First-principles data

Y3GaO (space group Pnma)
functional: r2SCAN+rVV10
site magnetic moment (max.): 0.13 Bohr magnetons
magnetisation μ_0M: 0.14 T
absolute value of the spin polarization at E_F: 31 %

Ba4AlSi3 (barium aluminum silicide) (space group Pmm2, orthorhombic), C(i) center
functional: r2SCAN meta-GGA
remark: with the framework broken
binding energy of a single interstitial C atom: -0.52 eV

ScNbC2 (space group R-3m)
functional: r2SCAN, at 300 K with vibrations
mean atomic volume at T = 300 K (r²SCAN, lattice vibrations included): 11.89 Å^3/atom

Cs2HgPdBr6 (cesium mercury palladium bromide) (space group I4/mmm, tetragonal)
functional: r2SCAN+rVV10
net magnetization: 0.00 Bohr magnetons per atom

SrAu2GeSe4 (space group I222, orthorhombic)
functional: r2SCAN+rVV10
calculated bandgap energy: 0.71 eV

Y2GeS (space group R-3m, rhombohedral)
functional: r2SCAN meta-GGA
modulus of elasticity in shear: 48 GPa
E: 119 GPa

Ge2SiO6 (space group Ibam, orthorhombic)
functional: derived from HSE06, and from the study of self-trapping (r2SCAN, with the carrier's self-interaction removed), with any spin-orbit correction
calculated band gap (including any spin-orbit correction) minus the self-trapped hole level depth: 3.71 eV

Hf6Zr3N (hafnium zirconium nitride) (space group P63/mcm, hexagonal), (11-23) slab
functional: r2SCAN meta-GGA
surface formation energy: 1.96 J/m2

Hf2AuAl3 (space group R-3m), (11-23) surface
functional: r2SCAN meta-GGA
surface formation energy: 1.89 J/m2

BeGeN2 (space group Pna21, orthorhombic)
functional: DD-RSH-CAM with spin-orbit coupling
calculated bandgap energy: 5.64 eV
experimental value: BeGeN2 (Pmc21): band gap 4.9 eV (powder, diffuse reflectance)

In4GeSe4 (space group Pa-3, cubic)
functional: r2SCAN+rVV10
modulus of elasticity in shear: 17 GPa
E: 43 GPa

iridium trifluoride (space group R-3c, rhombohedral)
functional: r2SCAN+rVV10
enthalpy of formation: -1.56 eV per atom
experimental value: formation enthalpy -1.312 eV/atom (0 K)

AuTi5N4 (gold titanium nitride) (space group R-3m, rhombohedral), compare: mixture
functional: PBEsol against the same mixture relaxed again
PBEsol energy relative to the mixture of competing phases: 30 meV atom⁻¹

barium calcium tungstate (space group Fm-3m, cubic), (110) slab
functional: r2SCAN meta-GGA
ionization energy: 5.28 eV

Ba5P2O2 (space group Ima2)
functional: DD-RSH-CAM with spin-orbit coupling
calculated bandgap energy: 2.17 eV

ordered In0.125Ga0.875As (space group F-43m, cubic)
functional: DD-r2SCANH with spin-orbit coupling
calculated bandgap energy: 0.94 eV

KMgAsO4 (space group Pna21, orthorhombic)
functional: r2SCAN meta-GGA
D_calc: 3.03 g cm⁻³
signed distance to the hull of all other phases (positive above): 38 meV atom⁻¹
cohesive energy (E_coh): 4.52 eV per atom

Mn3Co3Ga2 (space group R3m)
functional: r2SCAN meta-GGA
calculated bandgap energy: 0.00 eV

L12 Pd3Au (space group Pm-3m)
functional: r2SCAN meta-GGA
remark: the magnetic order is undecided
net magnetization: 0.19 Bohr magnetons per atom

monoclinic germanium phosphide, Li(i) center
functional: r2SCAN+rVV10, against HSE06's band edges
donor depth below E_c: 0.17 eV
acceptor ionization energy: 0.94 eV
distance of the deepest charge transition level from the closer band edge: 0.17 eV

CaAg2Al3 (space group P6/mmm), neutral Ca vacancy, Ca-rich
functional: DFT (PBEsol)
ΔE_f: 3.13 eV

BaYCuSe3 (barium yttrium copper selenide) (space group Cmcm, orthorhombic)
functional: r2SCAN+rVV10
D_calc: 5.71 g cm⁻³
signed distance to the hull of all other phases (positive above): -60 meV atom⁻¹
cohesive energy (E_coh): 4.98 eV per atom

ordered Hf0.25Zr0.75N (space group R-3m, rhombohedral)
functional: r2SCAN meta-GGA
D_calc: 8.83 g cm⁻³
signed distance to the hull of all other phases (positive above): 33 meV atom⁻¹
cohesive energy (E_coh): 7.25 eV per atom
density of states at the Fermi level: 0.30 per eV per atom

La5Pb2Sb (lanthanum lead antimonide) (space group Pbam, orthorhombic), no spin
functional: r2SCAN+rVV10
enthalpy of formation: -0.85 eV per atom